Computed values

With LDA, we obtain for ZrTi3O8 in Cmmm (+1.5% shear strain between [100] and [010]) a hole mass (harmonic mean over directions) of 2.494 m_e, an energy relative to the unstrained cell of 0.312 meV/atom and a shear stress of 0.594 GPa.
With r2SCAN+rVV10, we obtain for Ta2Mo2SSe7 in P3m1 a calculated band gap of 0.00 eV.
With r2SCAN+rVV10, we obtain for hexagonal ScPbPI<sub>2</sub> in No. 187 a density of 4.543 g/cm³, a mean distance to the nearest neighbour of 2.944 Å, a lattice constant a of 4.304 Å, a lattice constant c of 12.23 Å and a mean distance from the Sc site to its 3 nearest neighbours of 2.485 Å.
Calculations on In2B2N3P in Amm2 with GGA-PBE (remark: doubtful: it includes the strain energy of another functional's geometry) yield a formation energy of 0.26 eV per atom.
Calculations on monoclinic Ag<sub>4</sub>PdNiSn<sub>2</sub> in No. 6 with GGA-PBE yield a calculated band gap of 0.00 eV.
Calculations on GaAlN2 in P3m1 (-2.25% uniaxial strain along [11-20]) with PET-MAD-S 1.6 (machine-learned potential) yield a volume of 10.8 Å³ per atom.
Calculations on rhombohedral GaAlO<sub>3</sub> in No. 160 with WC yield an electron effective mass of 0.29 electron masses.
Calculations on tetragonal Rb<sub>5</sub>Cl<sub>4</sub>I in No. 123 with PET-MAD-S 1.6 (machine-learned potential) yield a formation energy of -2.04 eV per atom.
With PBE+U, we obtain for rhombohedral Ba<sub>3</sub>CrMnO<sub>6</sub> in No. 167 a lattice constant a of 10.25 Å and a lattice constant c of 11.27 Å.
With PET-OMat-S (machine-learned potential), we obtain for orthorhombic RuCo<sub>3</sub>Si<sub>8</sub> in No. 65 a lowest optical phonon at the zone centre (negative if imaginary) of 80.21 cm⁻¹.
Calculations on CoAs in P63/mmc with PW91 yield a volume of 14.0 Å³ per atom. Experimentally, CoAs (Cmcm) has a volume of 13.43 Å³/atom (diffraction).
Calculations on Al3PAs2 in P3m1 with GGA-PBE yield a hole mass (harmonic mean over directions) of 0.303 m_e.
With PET-MAD-S 1.6 (machine-learned potential), we obtain for orthorhombic MoB<sub>4</sub> in No. 71 ((001)-plane biaxial strain: +2%) an energy relative to the unstrained cell of 12.59 meV/atom and a mean in-plane stress, positive in tension of 11.47 GPa.
With SCAN, we obtain for rock-salt LaO in No. 225 a density of states within about 0.2 eV of the Fermi level of 0.480 states/eV per atom and a mean Fermi velocity of 7.364 10⁵ m/s.
Calculations on tetragonal LaYGa<sub>2</sub>O<sub>6</sub> in No. 123 (6 GPa) with GGA-PBE yield a calculated band gap of 3.06 eV.
With WC, we obtain for Ge2ZrTiO6 in I4mm a formation energy of -2.35 eV per atom.